CdO6Zn5 [Cm], using the CoZn5O6 cell parameters by HSE06 -> calculated smallest direct gap 2.128 eV
CsO [Immm], at 1 GPa by PBE (remark: without LO-TO splitting) -> highest zone-center phonon 798 cm⁻¹; vs experimental value: CsO (Immm) at ambient pressure: highest zone-centre phonon = 742 cm⁻¹ (by Raman scattering)
HfO6RuSr2 [I4/m], sheared by +3.38% between the [110] and [001] axes by MACE-MPA-0 (machine-learned potential) (remark: doubtful: the cells may differ in a second way, such as a distortion that only some of them made, so their differences needn't come from the stated change) -> energy relative to the unstrained cell 1.813 meV/atom, shear stress 1.779 GPa
ordered CrSe0.5Te0.5 [Pmn2_1] by MACE-MPA-0 (machine-learned potential) -> formation energy -0.15 eV per atom
MoN2Zr [P-3m1] by WC (remark: doubtful: it includes the strain energy of another functional's geometry) -> formation energy -1.02 eV per atom
Si clathrate VIII, under uniaxial strain of +1.2% in the [001] direction by LDA -> energy relative to the unstrained cell 1.222 meV/atom, uniaxial stress, positive in tension 1.525 GPa
cubic Li2S by PBE -> static dielectric constant 7.7
SSeTi, 2D sheet, in-plane strain: +2.4%, biaxial by PBE -> density of states within about 0.2 eV of the Fermi level 0.151 states/eV per atom, energy relative to the unstrained cell 9.726 meV/atom, mean in-plane stress, positive in tension 1.853 N/m
ordered Sr0.5Ca0.5SnO3 [P4/mmm] by PBE+rVV10L (remark: doubtful: it includes the strain energy of another functional's geometry) -> formation energy -2.24 eV per atom
AgBiIP [Pm], under an applied pressure of 1.5 GPa by PBE -> lattice constant a 4.121 Å, lattice constant b 4.116 Å, lattice constant c 12.92 Å, density 7.284 g/cm³, mean distance to the nearest neighbour 2.727 Å
Hf2O6PbSr [Pmm2] by PBEsol (remark: doubtful: it includes the strain energy of another functional's geometry) -> formation energy -3.10 eV per atom
CoI2 [P-3m1] by LDA -> volume 23.9 Å³ per atom
CoFeNi [P3m1], under uniaxial strain of +2% in the [0001] direction by r2SCAN+rVV10 -> density of states within about 0.2 eV of the Fermi level 0.936 states/eV per atom, mean Fermi velocity 3.231 10⁵ m/s, spin polarisation near the Fermi level -71.37 %, largest spin moment on one atom 2.775 μB
Mg2AsI [R3m], +1.5% uniaxial strain along [11-20] by MACE-MPA-0 (machine-learned potential) -> lowest optical phonon at the zone centre (negative if imaginary) 49.96 cm⁻¹
ordered W0.25Mo0.75Se2 [Pmm2] by HSE06@PBE -> calculated band gap 1.33 eV
CuZn [Pm-3m], using the AgZn cell parameters by r2SCAN -> density of states within about 0.2 eV of the Fermi level 0.269 states/eV per atom, mean Fermi velocity 13.63 10⁵ m/s
Ba2O6SnTi [P4/mmm] by PBE -> formation energy -2.63 eV per atom
GaLiS2 [R3m] by MACE-MPA-0 (machine-learned potential) (remark: without LO-TO splitting) -> highest zone-center phonon 410 cm⁻¹
As2K [Fd-3m] by MACE-MPA-0 (machine-learned potential) -> formation energy -0.15 eV per atom; vs experimental value: As2K (phase not stated): formation enthalpy = -127.2 kJ/mol (298 K)
InAlN2 [P3m1], -1.5% uniaxial strain along [0001] by PBEsol (remark: doubtful) -> mean electronic relative permittivity 6.258
BN2Sb [Pmmn], under an applied pressure of 4.5 GPa by LDA -> density of states within about 0.2 eV of the Fermi level 0.293 states/eV per atom
K5LiS3 [P-62m] by PET-MAD-S 1.6+D3(BJ) (machine-learned potential) -> formation energy -1.26 eV per atom
2H-Au by PBEsol -> elastic constant C13 138.5 GPa, elastic constant C33 234.5 GPa, elastic constant C44 24.86 GPa, Poisson's ratio (Hill average) 0.418, longitudinal speed of sound in a polycrystal 3.337 km/s, transverse speed of sound in a polycrystal 1.250 km/s; vs experimental value: Au (Fm-3m): longitudinal speed of sound = 3280 m/s; Au (fcc, Fm-3m): Poisson's ratio = 0.44; Au (phase not stated): transverse speed of sound = 1.2 km/s (hard drawn, isotropic)
ordered Zr0.5Ti0.5V2Si6 [P2], sheared by +1.5% between the [100] and [010] axes by PBE -> density of states within about 0.4 eV of the Fermi level 0.367 states/eV per atom